DFT results

Task: estimate the r²SCAN result for perovskite potassium tantalum oxide (+2.4% biaxial strain in (111), no Poisson relaxation).
Answer: lowest Γ-point phonon frequency excluding acoustic modes (imaginary reported as negative) -168.5 cm-1

Q: What does PBE+D3 give for Ga3InTe2Se2 in No. 156 (remark: doubtful: the gap is so narrow that the bands may be crossed or inverted)?
A: The computed energy band gap is 0.1 eV.

Task: estimate the PBEsol result for PdIn in P-3m1.
Answer: DOS within ~0.2 eV of E_F 0.426 states/eV per atom

Q: What does PBE give for YF3 (yttrium trifluoride) in No. 221?
A: The average volume per atom is 21 A^3/atom.
In experiments on YF3 (Pnma), the volume is 11.95 Å³/atom (diffraction).

Q: What does AM05 give for Ge5Si3 in Cm (-2% uniaxial strain along [010]) (remark: doubtful: the gap is so narrow that the bands may be crossed or inverted)?
A: The computed smallest direct gap is 0.052 eV.

Q: What does PBEsol give for Ir3TiO8 in No. 10?
A: The DOS within ~0.4 eV of E_F is 0.395 states/eV per atom.

Q: What does vdW-DF-cx give for SnHfPb2O6 in No. 25?
A: The average volume per atom is 14 A^3/atom.

Q: What does PBEsol give for NbSrO3 in No. 127 (-0.8% [001] uniaxial strain)?
A: The computed energy band gap is 0.0 eV.

Q: What does PET-MAD-S 1.6 (machine-learned potential) give for ZnCaO2 in No. 156?
A: The average volume per atom is 15 A^3/atom.

Task: estimate the r²SCAN+rVV10 result for YSb3Te6 in No. 160.
Answer: electron effective mass 0.31 m0

Q: What does MACE-MPA-0 (machine-learned potential) give for TaY2AsO8 in No. 8?
A: The average volume per atom is 13 A^3/atom.

Q: What does PBEsol give for GeSi5N8 in No. 82 (+0.75% isotropic strain within the (100) plane) (remark: doubtful: the k-points may have missed a band edge, or a crossing of bands)?
A: The computed energy band gap is 3.4 eV.